{"formula": "graphite (carbon)", "sg": "P6₃/mmc", "case": "biaxially strained by -1% in the (0001) plane", "xc": "DFT (LDA)", "calculated Eg [eV]": 0.00, "measured": "unstrained C (graphite, P63/mmc): band gap = 0.0 eV (0 K)"}
{"formula": "hexagonal Li3P", "sg": "P63/mmc", "case": "-1% biaxial strain in the (11-20) plane", "xc": "HSEsol", "calculated Eg [eV]": 1.20}
{"formula": "tetragonal lanthanum palladium germanide LaPd₂Ge₂", "sg": "I4/mmm", "xc": "DFT (r2SCAN)", "calculated Eg [eV]": 0.00, "measured": "band gap = 0 eV (a metal, no gap)"}
{"formula": "TaNbP2", "sg": "Pc", "xc": "DFT (PBE)", "calculated Eg [eV]": 0.00}
{"formula": "zinc-blende BP", "sg": "F-43m", "case": "-1% uniaxial strain along [110]", "xc": "GW (G0W0 from PBE)", "calculated Eg [eV]": 1.80, "measured": "unstrained BP (adamantine, F-43m): band gap = 2.0 eV (300 K)"}
{"formula": "zinc-blende GaP", "sg": "F-43m", "xc": "HSE06@PBE", "calculated Eg [eV]": 2.25, "measured": "band gap = 2.26 eV (cubic, 300 K)"}
{"formula": "cubic Li-Mg-Pd-Sn compound LiMgPdSn", "sg": "F4̄3m", "xc": "LDA (VWN)", "calculated Eg [eV]": 0.00}
{"formula": "trigonal strontium zinc phosphide SrZn₂P₂", "sg": "P3̄m1", "xc": "TASK", "calculated Eg [eV]": 1.57, "measured": "band gap = 1.7 eV (powder, diffuse reflectance)"}
{"formula": "delafossite AgInO2", "sg": "R-3m", "case": "at 5 GPa", "xc": "DFT (LDA)", "calculated Eg [eV]": 0.33, "measured": "AgInO2 (3-layer polytype, R-3m) at ambient pressure: band gap = 2.1 eV (powder, diffuse reflectance)"}
{"formula": "hexagonal lanthanum gold germanide LaAuGe", "sg": "P6₃mc", "case": "at 0.5 gigapascals", "xc": "DFT (LDA)", "calculated Eg [eV]": 0.00}
{"formula": "ZrSiC2", "sg": "R3m", "xc": "DFT (PBE)", "calculated Eg [eV]": 1.00}
{"formula": "rock-salt rubidium iodide", "sg": "Fm3̄m", "case": "at 4 gigapascals", "xc": "GW (G0W0 from PBE)", "calculated Eg [eV]": 6.28, "measured": "RbI (Fm-3m) at ambient pressure: band gap = 6.2 eV (at an uncertain temperature)"}
{"formula": "indium nitride", "case": "at 1.5 gigapascals", "xc": "HSEsol", "calculated Eg [eV]": 0.72, "measured": "InN (wurtzite, P63mc) at ambient pressure: band gap = 0.7 eV (298 K, approximate)"}
{"formula": "perovskite potassium tantalate", "case": "biaxially strained by +1.5% in the (001) plane", "xc": "HSE06@PBE", "calculated Eg [eV]": 3.85, "measured": "KTaO3 (Pm-3m): band gap = 3.6 eV (n-type)"}
{"formula": "cubic calcium fluoride", "sg": "Fm3̄m", "case": "at 4 gigapascals", "xc": "GW (G0W0 from PBE)", "calculated Eg [eV]": 10.87, "measured": "CaF2 (Fm-3m) at ambient pressure: band gap = 12.6 eV"}
{"formula": "alpha-GeTe", "sg": "R3m", "case": "-1.2% biaxial strain in the (0001) plane", "xc": "DFT (r2SCAN)", "calculated Eg [eV]": 0.50, "measured": "unstrained GeTe (R3m): optical gap = 0.8 eV (crystalline, approximate absorption edge, probably Burstein-shifted above the true gap)"}
{"formula": "trigonal AlB₂N₂P", "sg": "P3m1", "case": "biaxially strained by -1% in the (0001) plane", "xc": "HSEsol", "calculated Eg [eV]": 0.56}
{"formula": "aluminum antimonide", "case": "at 6 gigapascals", "xc": "PBEsol+D3", "calculated Eg [eV]": 1.01, "measured": "AlSb (F-43m) at ambient pressure: band gap = 1.58 eV (indirect)"}
{"formula": "SiGe", "sg": "P-6m2", "case": "+2.4% biaxial strain in the (0001) plane", "xc": "DFT (r2SCAN)", "calculated Eg [eV]": 0.40, "measured": "Si0.5Ge0.5 (alloy, amorphous): optical gap = 1.45 eV (film, hydrogenated a-Si,Ge:H, about 50 at.% Ge, glow discharge, Tauc plot)"}
{"formula": "trigonal Sr-Mg-Bi compound SrMg₂Bi₂", "sg": "P3̄m1", "xc": "PBE0@PBE", "calculated Eg [eV]": 1.74}
{"formula": "cubic boron nitride", "sg": "F4̄3m", "case": "(001)-plane biaxial strain: +2%, cell clamped out of plane", "xc": "GLLB-SC", "calculated Eg [eV]": 6.18, "measured": "unstrained BN (zincblende, F-43m): band gap = 6.22 eV"}
{"formula": "rhombohedral BeZnSeTe", "sg": "R3m", "case": "(0001)-plane biaxial strain: -3%, cell clamped out of plane", "xc": "DFT (LDA)", "calculated Eg [eV]": 1.62}
{"formula": "tetragonal titanium hafnium carbide Ti₂HfC₃", "sg": "I4/mmm", "case": "at the lattice parameters of Ti₂VC₃", "xc": "DFT (LDA)", "calculated Eg [eV]": 0.00}
{"formula": "ilmenite-type MgSnO3", "sg": "R-3", "xc": "LDA+U", "calculated Eg [eV]": 2.60, "measured": "MgSnO3 (phase not stated): optical gap = 3.38 eV (film, direct allowed, spray-deposited from 1:1 Mg:Sn solution, annealed at 500 C, Tauc plot)"}